How well do first-principles methods describe Li2(NH3)8Te2 (P-1)?

### Volume
| source | value | notes |
|---|---|---|
| r²SCAN+rVV10 | 9.92 Å³/atom | calculated |
| experiment | 10.34 Å³/atom | 123 K, diffraction |